DFT results

β-quartz germanium(IV) oxide | SCAN | calculated minimum direct band gap: 3.918 eV; vs experiment: GeO2 (rutile, P42/mnm): band gap 4.68 eV (10 K, optical absorption)
HgMg3S3Se in P3m1 | PBEsol | calculated minimum direct band gap: 1.192 eV
cubic SrF2 in Fm-3m | rSCAN | calculated minimum direct band gap: 7.687 eV
t-hafnium(IV) oxide | HSE06@PBE | calculated minimum direct band gap: 6.481 eV; vs experiment: HfO2 (monoclinic, P21/c): smallest direct gap 5.61 eV (powder, 300 K, diffuse reflectance)